Calculated properties

AuCrS4 (P2/m, no. 10)
functional: HSE06
maximum local magnetic moment: 2.83 μ_B
saturation magnetisation μ_0M_s: 0.00 T
magnetic energy difference ΔE = E_other − EFM (lowest-energy other order): -13 meV per magnetic atom

Mn3As2 (P-3m1, no. 164)
functional: r²SCAN
maximum local magnetic moment: 4.30 μ_B
saturation magnetisation μ_0M_s: 0.00 T
magnetic energy difference ΔE = E_other − EFM (lowest-energy other order): -334 meV per magnetic atom
expt.: Mn3As2 (C2/m): ordered moment = 4.48 μB (for Mn, give or take 0.13, the largest of four Mn sites, at 3 K, by neutron diffraction, on a powder), net moment = 0.198 μB/atom (in a field of 10 kOe, at a low temperature, by magnetometry, on a powder)

BaMn2As2 (barium manganese arsenide) (I4/mmm, no. 139)
functional: r2SCAN+rVV10
maximum local magnetic moment: 3.90 μ_B
saturation magnetisation μ_0M_s: 0.00 T
magnetic energy difference ΔE = E_other − EFM (lowest-energy other order): -451 meV per magnetic atom
expt.: ordered moment = 3.9 μB (ThCr2Si2 type, for Mn)

La2AcTl (P42/mmc)
functional: r2SCAN+rVV10
remark: the magnetic order is undecided
maximum local magnetic moment: 0.22 μ_B
saturation magnetisation μ_0M_s: 0.08 T
spin polarization ratio at the Fermi energy (absolute value): 11 %
magnetic energy difference ΔE = E_other − EFM (lowest-energy other order): 2.2 meV per magnetic atom

KMn2AuAs2 (I4mm, no. 107)
functional: r2SCAN+rVV10
maximum local magnetic moment: 3.98 μ_B
saturation magnetisation μ_0M_s: 0.00 T
magnetic energy difference ΔE = E_other − EFM (lowest-energy other order): -429 meV per magnetic atom

Li6CuCo2O6F3 (P-31m)
functional: r2SCAN+U
remark: the magnetic order is undecided
maximum local magnetic moment: 1.01 μ_B
saturation magnetisation μ_0M_s: 0.16 T
magnetic energy difference ΔE = E_other − EFM (lowest-energy other order): 0.0 meV per magnetic atom

RaSrSb (Pnma, no. 62)
functional: r2SCAN+rVV10
maximum local magnetic moment: 0.16 μ_B
saturation magnetisation μ_0M_s: 0.09 T
spin polarization ratio at the Fermi energy (absolute value): 66 %
magnetic energy difference ΔE = E_other − EFM (lowest-energy other order): 63 meV per magnetic atom

FeRh2Zn (Fm-3m)
functional: r²SCAN
maximum local magnetic moment: 3.38 μ_B
saturation magnetisation μ_0M_s: 0.97 T
spin polarization ratio at the Fermi energy (absolute value): 18 %
magnetic energy difference ΔE = E_other − EFM (lowest-energy other order): 68 meV per magnetic atom

Ca4NiBN4 (P4/mmm, no. 123)
functional: r²SCAN
remark: the magnetic order is undecided
maximum local magnetic moment: 0.66 μ_B
saturation magnetisation μ_0M_s: 0.08 T
spin polarization ratio at the Fermi energy (absolute value): 100 %
magnetic energy difference ΔE = E_other − EFM (lowest-energy other order): 0.7 meV per magnetic atom

LuY3ZrIn3 (P-31m, no. 162)
functional: r²SCAN
maximum local magnetic moment: 0.55 μ_B
saturation magnetisation μ_0M_s: 0.00 T
spin polarization ratio at the Fermi energy (absolute value): 0.0 %
magnetic energy difference ΔE = E_other − EFM (lowest-energy other order): -18 meV per magnetic atom

CoSeI (Pmmn)
functional: r2SCAN+rVV10
remark: the magnetic order is undecided
maximum local magnetic moment: 0.22 μ_B
saturation magnetisation μ_0M_s: 0.01 T
spin polarization ratio at the Fermi energy (absolute value): 30 %
magnetic energy difference ΔE = E_other − EFM (lowest-energy other order): 1 meV per magnetic atom

Zr2NbGa2 (P4/mbm, no. 127)
functional: r²SCAN
maximum local magnetic moment: 0.67 μ_B
saturation magnetisation μ_0M_s: 0.00 T
spin polarization ratio at the Fermi energy (absolute value): 0.0 %
magnetic energy difference ΔE = E_other − EFM (lowest-energy other order): -14 meV per magnetic atom